{"compound": "Al₂NP", "space_group": "No. 160", "system": "substitutional Si impurity at the P site (SiP), substituted fraction x = 1/7", "method": "PBE+D3(BJ)", "energy of substitution [eV]": 2.14}
{"compound": "Bi", "space_group": "Im-3m", "method": "revPBE", "calculated band gap Eg [eV]": 0.00, "lab value": "Bi (phase not stated): band gap 0.8 eV (monolayer, planar honeycomb bonded to SiC(0001), topologically nontrivial gap)"}
{"compound": "Mo₂S₈TaTi", "space_group": "No. 25", "system": "neutral vacant S site (VS) (next to 2 Mo and 1 Ti), 24-atom supercell, referenced to the pure elements", "method": "PET-OMat-S (machine-learned potential)", "remark": "doubtful: it includes the strain energy of another functional's geometry", "formation enthalpy [eV]": 2.24}
{"compound": "Sn2S3Se", "space_group": "Cm", "method": "HSE06@PBE", "calculated band gap Eg [eV]": 1.69}
{"compound": "6H-zinc sulphide", "system": "(101̄0)-oriented surface, t_film = 7.8 Å", "method": "HSE06@PBE", "electron affinity [eV]": 3.88, "lab value": "ZnS (phase not stated): electron affinity 3.9 eV (300 K)"}
{"compound": "titanium mononitride", "system": "neutral vacant N site (VN), Ti-rich environment, 54 atoms per supercell", "method": "optB86b-vdW", "remark": "doubtful: it includes the strain energy of another functional's geometry", "formation enthalpy [eV]": -0.83}
{"compound": "MgGeN2", "space_group": "R3m", "system": "(11-20) surface, 8.0 Å film", "method": "r2SCAN+D3(BJ)", "calculated smallest direct gap [eV]": 1.048, "lab value": "MgGeN2 (Pna21): band gap 4.28 eV (film, optical transmittance)"}
{"compound": "Eu₃In₄Ni₄", "space_group": "No. 217", "method": "PET-OMat-S (machine-learned potential)", "bulk modulus K [GPa]": 64}
{"compound": "HfO₈Ti₂V", "space_group": "No. 6", "method": "PBEsol+U", "highest spin moment of any atom [μ_B]": 0.999}
{"compound": "GaBP2", "space_group": "P3m1", "method": "PET-MAD-S 1.6 (machine-learned potential)", "heat of formation [eV/atom]": -0.23}
{"compound": "MgPbSeTe", "space_group": "No. 160", "method": "DFT-PBE", "calculated band gap Eg [eV]": 0.55}
{"compound": "Ir4Ni2Pd2Ge3Si5", "space_group": "Pm", "method": "DFT-PBE", "remark": "doubtful: it includes the strain energy of another functional's geometry", "heat of formation [eV/atom]": -0.51}
{"compound": "rock-salt ytterbium monosulfide", "space_group": "No. 225", "system": "(0 0 1)-oriented surface, t_film = 14.1 Å", "method": "SCAN", "remark": "4f levels left out", "electron affinity [eV]": 2.96}
{"compound": "L12 AuCu₃", "system": "(1 1 1)-oriented surface, t_film = 4.3 Å", "method": "PET-MAD-S 1.6 (machine-learned potential)", "surface energy γ [J/m^2]": 1.33}
{"compound": "CoGa₂", "space_group": "No. 123", "system": "(0 0 1)-oriented surface, t_film = 11.4 Å", "method": "DFT-PBE", "electron work function [eV]": 4.17}
{"compound": "BP", "space_group": "P63/mmc", "system": "sheet, 1 layer", "method": "rev-vdW-DF2", "remark": "without LO-TO splitting", "highest optical phonon frequency at Γ [1/cm]": 958}
{"compound": "wurtzite-derived MoN₄Zn₃", "method": "rev-vdW-DF2", "directional harmonic mean hole mass ⟨1/mh*⟩⁻¹ [m_e]": 1.506}
{"compound": "Ge₂SeSnTe₂", "space_group": "No. 8", "system": "(0 1 0)-oriented surface, t_film = 4.2 Å", "method": "PW91", "ionization potential [eV]": 4.49}
{"compound": "ClF₃Sr₂", "space_group": "No. 160", "method": "PBEsol+D3(BJ)", "lowest Γ-point phonon frequency excluding acoustic modes (imaginary reported as negative) [1/cm]": 67.21}
{"compound": "Mg2Zn3O5", "space_group": "R3m", "system": "neutral Zn vacancy (site 2 of 3), 30-atom cell", "method": "DFT-PBE", "average nearest-neighbor outward relaxation at the defect site [Å]": 0.243, "maximum change in position of a host atom [Å]": 0.264}
{"compound": "orthorhombic zinc monoantimonide", "space_group": "No. 61", "system": "(0 0 1)-oriented surface, t_film = 12.1 Å", "method": "DFT (r2SCAN)", "average nearest-neighbour interatomic distance [Å]": 2.599, "slab thickness between the outermost nuclei [Å]": 10.19, "shortest interatomic distance [Å]": 2.538}
{"compound": "RuTiO4", "space_group": "Cmmm", "system": "(010) surface, 13.3 Å film", "method": "WC", "calculated band gap Eg [eV]": 0.00}
{"compound": "GaIn₂N₃", "space_group": "No. 156", "method": "DFT-PBEsol", "a-axis lattice constant [Å]": 3.408, "lattice parameter c [Å]": 16.72}
{"compound": "Cd₂MgO₃SZn", "space_group": "No. 6", "method": "DFT-PBE", "ρ [g/cm³]": 4.794, "average nearest-neighbour interatomic distance [Å]": 2.114, "a-axis lattice constant [Å]": 6.218, "unit cell dimension b [Å]": 3.540, "lattice parameter c [Å]": 6.290, "cell angle beta (conventional cell) [°]": 99.24}
{"compound": "MgO₄Zn₃", "space_group": "No. 156", "system": "substitutional Au impurity at the Mg site (AuMg), substituted fraction x = 1/4", "method": "hybrid DFT (HSE06)", "calculated maximum gap around the Fermi energy [eV]": 1.133, "calculated E_LUMO − E_HOMO [eV]": 0.000, "total spin magnetic moment of the cell [μ_B]": 1, "highest spin moment of any atom [μ_B]": 0.352, "lab value": "Mg0.25Zn0.75O (alloy, wurtzite, P63mc): band gap 3.8 eV (film, 300 K, optical absorption)"}
{"compound": "zinc-blende cuprous chloride", "space_group": "No. 216", "method": "GFN1-xTB (tight binding)", "V/N [A^3/atom]": 20.9, "lab value": "volume 19.90 Å³/atom (diffraction)"}
{"compound": "aluminium tantalate", "space_group": "No. 12", "method": "revTPSS", "remark": "doubtful: it includes the strain energy of another functional's geometry", "heat of formation [eV/atom]": -2.92}
{"compound": "tungsten", "system": "(1 1 1)-oriented surface, t_film = 4.6 Å", "method": "PET-OMAD-S (machine-learned potential)", "surface energy γ [J/m^2]": 3.85, "lab value": "W (Im-3m): mean surface energy 3 J/m²"}
{"compound": "RuSiW", "space_group": "No. 157", "system": "neutral vacant Si site (VSi) (9-fold site), 27 atoms per supercell", "method": "rev-vdW-DF2", "remark": "doubtful: the average over energy may be far from the value at the Fermi level itself, and can even change the other way", "mean density of states in a window of roughly ±0.4 eV centred on EF [states/eV per atom]": 0.851}
{"compound": "GeSiSn₂", "space_group": "No. 12", "method": "DFT-PBE", "remark": "doubtful", "mean density of states in a window of roughly ±0.2 eV centred on EF [states/eV per atom]": 0.077}
{"compound": "AgScSn", "space_group": "No. 157", "system": "neutral vacant Sn site (VSn) (next to 6 Ag and 3 Sc), 27-atom supercell, referenced to the pure elements", "method": "DFT (r2SCAN)", "formation enthalpy [eV]": 1.65}
{"compound": "ScInN2", "space_group": "R-3m", "method": "DFT-PBE", "remark": "doubtful: it includes the strain energy of another functional's geometry", "heat of formation [eV/atom]": -0.75}